Simulation summary

Compound  Space group  Case  Theory  Remark  Result  experiment
C3H4SeS  No. 2  -  PBE+D3  -  atomic volume 13 A^3/atom  -
elpasolite Rb2NaYF6  -  -  r2SCAN  -  theoretical density 3.84 g/cm³; ΔE vs. competing phases 2 meV atom⁻¹; crystal binding energy relative to isolated atoms 4.77 eV atom⁻¹  -
TiS3  No. 11  -  vdW-DF-cx  -  formation energy per atom -1.1 eV atom⁻¹  -
Y5Ni2Sb  No. 140  -  r2SCAN  -  formation energy per atom -0.6 eV atom⁻¹  -
VO2  No. 139  -  r2SCAN+U  -  atomic volume 19 A^3/atom  VO2 (P21/c): volume = 9.79 Å³/atom (diffraction)
HfTiAs  I4/mmm  -  r2SCAN  -  atomic volume 17 A^3/atom  -
La2Cu2In  P4/mbm  element: H  r2SCAN  -  theoretical band gap after filling with hydrogen 0.00 eV  -
AgCrS2  No. 166  -  r2SCAN  -  magnetization 0.00 T; energy of the lowest non-ferromagnetic order relative to the ferromagnetic state -4 meV per magnetic atom  -
Sr2HfReO6  I4/m  -  r2SCAN  -  magnetization M 0.0 μB/atom  -
LuScFe6B4  P6/mmm  -  r2SCAN  -  theoretical density 7.59 g/cm³; crystal binding energy relative to isolated atoms 5.38 eV atom⁻¹; Fermi-level density of states 0.545 per eV per atom  -
Sr2ZnTeO6  Fm-3m  -  r2SCAN  -  atomic volume 13 A^3/atom  -
Ca3CuO2F4  No. 123  -  r2SCAN  -  max. atomic moment 0.47 μ_B; magnetization 0.00 T; energy of the lowest non-ferromagnetic order relative to the ferromagnetic state -38 meV per magnetic atom  -
ThOF2  No. 194  -  r2SCAN  -  theoretical density 9.13 g/cm³; ΔE vs. competing phases -2 meV atom⁻¹; crystal binding energy relative to isolated atoms 6.96 eV atom⁻¹  ThOF2 (phase not stated): density = 9.1 g/cm³
cristobalite-like GeSe2  No. 122  -  HSE06  -  theoretical direct gap Eg^dir 2.71 eV  GeSe2 (P21/c): band gap = 2.74 eV (at an unstated temperature)
Sc3Co4Si4  No. 71  without spin polarization  r2SCAN  -  atomic volume 14 A^3/atom  -
GeF2  No. 36  -  r2SCAN  -  formation energy per atom -2.1 eV atom⁻¹  GeF2 (P212121): formation enthalpy = -2.274 eV/atom (single crystal, 298 K, fluorine bomb calorimetry)
BC4N  P3m1  -  r2SCANh  -  magnetization M 0.0 μB/atom  -
Sr2InRuO6  No. 86  -  a study of an altermagnet's splitting in HSE06 (with r2SCAN's k-mesh correction)  from a coarse k-mesh  average altermagnetic spin splitting (HSE06) 0.017 eV  -
CaMgMo2N4  No. 164  -  r2SCAN  -  theoretical density 6.22 g/cm³; ΔE vs. competing phases 13 meV atom⁻¹; crystal binding energy relative to isolated atoms 5.34 eV atom⁻¹  -
TlCuF4  I4/mcm  -  r2SCAN  -  theoretical energy gap 0.4 eV  -
Fe3Cr5O12  No. 146  -  r2SCAN  -  max. atomic moment 3.76 μ_B; magnetization 0.24 T; energy of the lowest non-ferromagnetic order relative to the ferromagnetic state -177 meV per magnetic atom  -
Lu2Ni12Si5  No. 166  -  r2SCAN  -  formation energy per atom -0.5 eV atom⁻¹  -
MnCrCl4  No. 18  -  r2SCAN+U  -  magnetization M 0.0 μB/atom  -
V3MoIr2B4  Pmm2  -  r2SCAN  -  theoretical density 10.88 g/cm³; ΔE vs. competing phases 73 meV atom⁻¹; crystal binding energy relative to isolated atoms 6.52 eV atom⁻¹; Fermi-level density of states 0.53 per eV per atom  -
CuZn2AlSe4  I-42m  -  HSE06  -  theoretical direct gap Eg^dir 2.19 eV; theoretical density 4.95 g/cm³; ΔE vs. competing phases 1 meV atom⁻¹  -
Ba2LuTaO6  Fm-3m  -  r2SCAN  -  energy release (−ΔE) on reactive uptake of CO2 1.50 eV per molecule; gravimetric CO2 uptake in the first step 12.1 %  -
K3Cr4O8  No. 166  -  PBE  -  theoretical density 3.92 g/cm³; ΔE vs. competing phases 13 meV atom⁻¹; crystal binding energy relative to isolated atoms 4.79 eV atom⁻¹; Fermi-level density of states 0.40 per eV per atom  -
Fe4O3(PO4)2  No. 2  -  r2SCAN+rVV10  -  theoretical density 4.32 g/cm³; ΔE vs. competing phases 6 meV atom⁻¹; crystal binding energy relative to isolated atoms 5.44 eV atom⁻¹  -
Ag2ScVS4  No. 12  -  r2SCAN  -  atomic volume 21 A^3/atom  -
LiFeCrF6  P42nm  -  r2SCAN+U  -  formation energy per atom -2.9 eV atom⁻¹  -
MgZr2Br6  No. 164  -  HSE06  -  theoretical direct gap Eg^dir 1.83 eV  -
Sc2Hf5O13  No. 1  -  r2SCAN  -  magnetization M 0.0 μB/atom  -